{"formula": "orthorhombic Cu5 O10 Rb4", "sg": "Fmmm", "xc": "r²SCAN", "volume [Å³/atom]": 17.1}
{"formula": "monoclinic H4 Sr1 Zn1", "sg": "P21/m", "xc": "GGA-PBEsol", "density [g/cm³]": 3.81}
{"formula": "NaLiB3O", "sg": "I4/mmm", "xc": "r²SCAN+rVV10", "density [g/cm³]": 2.36, "cohesive energy [eV/atom]": 5.04}
{"formula": "monoclinic Ag1 Au1 O2 Pb1", "sg": "C2/c", "xc": "r²SCAN+rVV10", "energy of formation [eV/atom]": -0.62}
{"formula": "rhombohedral Ag1 Te2 Tm1", "sg": "R-3m", "xc": "HSEsol", "energy of formation [eV/atom]": -1.00}
{"formula": "cubic Ir7 Si6 Ta4", "sg": "Im-3m", "xc": "GGA-PBE", "largest atomic moment [μB]": 0.29, "magnetisation [T]": 0.10, "size of the spin polarisation at Fermi level [%]": 50, "lead of parallel spins over the best other order [meV per magnetic atom]": 4.2}
{"formula": "tetragonal Ac1 Ge1 Mn1", "sg": "P4/nmm", "xc": "r²SCAN with spin-orbit coupling, self-consistent", "self-consistent anisotropy constant K in r2SCAN [MJ/m³]": 5.19, "self-consistent anisotropy energy per magnetic atom in r2SCAN [meV]": 2.444}
{"formula": "tetragonal La1 Na1 O2", "sg": "I41/amd", "xc": "derived from G0W0 with the Bethe-Salpeter equation (from r²SCAN)", "calculated mismatch between the optical gap and 5.2 eV [eV]": 0.37}
{"formula": "FeRhO3", "sg": "P63/mmc", "xc": "r²SCAN+U", "calculated least direct gap [eV]": 1.16}
{"formula": "tetragonal Rb2 Se1", "sg": "P42/mnm", "xc": "GGA-PBE", "volume [Å³/atom]": 53.7, "experimental value": "Rb2 Se1 (Fm-3m): volume 42.97 Å³/atom (diffraction)"}
{"formula": "CdSO4", "sg": "I-4", "xc": "r²SCAN", "density [g/cm³]": 3.95, "energy above competing phases [meV/atom]": 81, "cohesive energy [eV/atom]": 4.02, "experimental value": "CdSO4 (orthorhombic, Pmn21): density 4.69 g/cm³ (298 K)"}
{"formula": "orthorhombic Ba2 Mo1 O6 Y1", "sg": "Immm", "xc": "r²SCAN+U", "net moment [μB/atom]": 0.00}
{"formula": "hexagonal Ge1 Pd1 Sc1", "sg": "P-62m", "xc": "GGA-PBE", "net moment [μB/atom]": 0.00}
{"formula": "LiCoFeO3", "sg": "C2/c", "xc": "r²SCAN+U", "largest atomic moment [μB]": 3.96, "magnetisation [T]": 0.00, "lead of parallel spins over the best other order [meV per magnetic atom]": -88}
{"formula": "rhombohedral Np1 Ru2 Zn1", "sg": "R-3m", "xc": "GGA-PBE", "largest atomic moment [μB]": 3.67, "magnetisation [T]": 0.43, "size of the spin polarisation at Fermi level [%]": 49, "lead of parallel spins over the best other order [meV per magnetic atom]": 17}
{"formula": "orthorhombic Br2 S2", "sg": "Aea2", "xc": "r²SCAN+D4", "energy of formation [eV/atom]": -0.04}
{"formula": "monoclinic Gd3 P4 Pd7", "sg": "C2/m", "xc": "r²SCAN", "density [g/cm³]": 9.43, "energy above competing phases [meV/atom]": 10, "cohesive energy [eV/atom]": 4.92, "states at Fermi level [per eV per atom]": 0.56}
{"formula": "rhombohedral Eu1 Ir2 P1", "sg": "R-3m", "xc": "r²SCAN", "net moment [μB/atom]": 0.00}
{"formula": "monoclinic Au2 Br1 I1", "sg": "C2/m", "xc": "r²SCAN+rVV10", "net moment [μB/atom]": 0.00}
{"formula": "orthorhombic Cl3 Lu1 O3 Sc2", "sg": "Pmmn", "xc": "r²SCAN+rVV10", "density [g/cm³]": 4.04, "energy above competing phases [meV/atom]": 42, "cohesive energy [eV/atom]": 6.17}
{"formula": "hexagonal Cs1 I3 Nb1", "sg": "P63/mmc", "xc": "GGA-PBE", "energy of formation [eV/atom]": -0.77}
{"formula": "ZrFe3CoP2", "sg": "R3m", "xc": "r²SCAN", "density [g/cm³]": 6.93, "cohesive energy [eV/atom]": 5.06, "states at Fermi level [per eV per atom]": 0.31}
{"formula": "hexagonal B1 C1 Li1", "sg": "P63/mmc", "xc": "r²SCAN+rVV10", "energy of formation [eV/atom]": -0.45}
{"formula": "orthorhombic Cl3 K1 Mn1", "sg": "Pnma", "xc": "r²SCAN+U+rVV10", "net moment [μB/atom]": 0.00}